First-principles data

At the DFT (r2SCAN) level, face-centered cubic platinum shows an incompressibility of 272 GPa. In experiments on it, the bulk modulus is 282.7 GPa (fcc, 300 K).
According to PBE+U, rock-salt thulium monotelluride in Fm-3m (4f electrons treated as valence) (remark: of the electrons alone, at long wavelengths) has a refraction index of 2.85 and a birefringence of 0.000.
At the AM05 level, bixbyite gadolinia shows a total magnetic moment per atom of 0.00 μ_B/atom.
At the DFT (r2SCAN) level, 3C-SiC in F-43m shows a G (polycrystalline average) of 204 GPa, a Young's modulus of a randomly oriented polycrystal of 471 GPa, a Poisson coefficient ν in the isotropic approximation of 0.154, a stiffness matrix element C12 of 133 GPa, a stiffness matrix element C13 of 133 GPa and a stiffness matrix element C44 of 263 GPa. Measurements on SiC (F-43m) find a shear modulus of 186 GPa (β), a Young's modulus of 470 GPa (sphalerite), a Poisson's ratio of 0.17 (β), a C12 of 132 GPa (give or take 10) and a C44 of 256 GPa (β, single crystal, 298 K).
According to r2SCAN+D4, cubic thallium manganese chloride has a G (polycrystalline average) of 20.4 GPa, a Young's modulus of a randomly oriented polycrystal of 52.4 GPa, a Poisson coefficient ν in the isotropic approximation of 0.284, a stiffness matrix element C11 of 71.0 GPa, a stiffness matrix element C12 of 25.2 GPa and a stiffness matrix element C13 of 25.2 GPa.
According to HSE06+D3, Cu3Au-type PdAu3 has an E_form of -0.10 eV atom⁻¹. Experimentally, PdAu3 (alloy, Fm-3m) has a formation enthalpy of -32 kJ/mol (298 K, direct reaction calorimetry).
At the LC-ωPBE level, orthorhombic BiSeI (bismuth selenoiodide) in Pnma (based on the r²SCAN-rVV10 crystal structure) shows a calculated direct band gap of 6.48 eV. Experimentally, BiSeI (Pnma) has a smallest direct gap of 1.39 eV (film, room-temperature photoluminescence peak).
At the evGW0 level, tetragonal SrMg3SiN4 in I4_1/a (based on the r2SCAN crystal structure) shows a calculated direct band gap of 4.84 eV.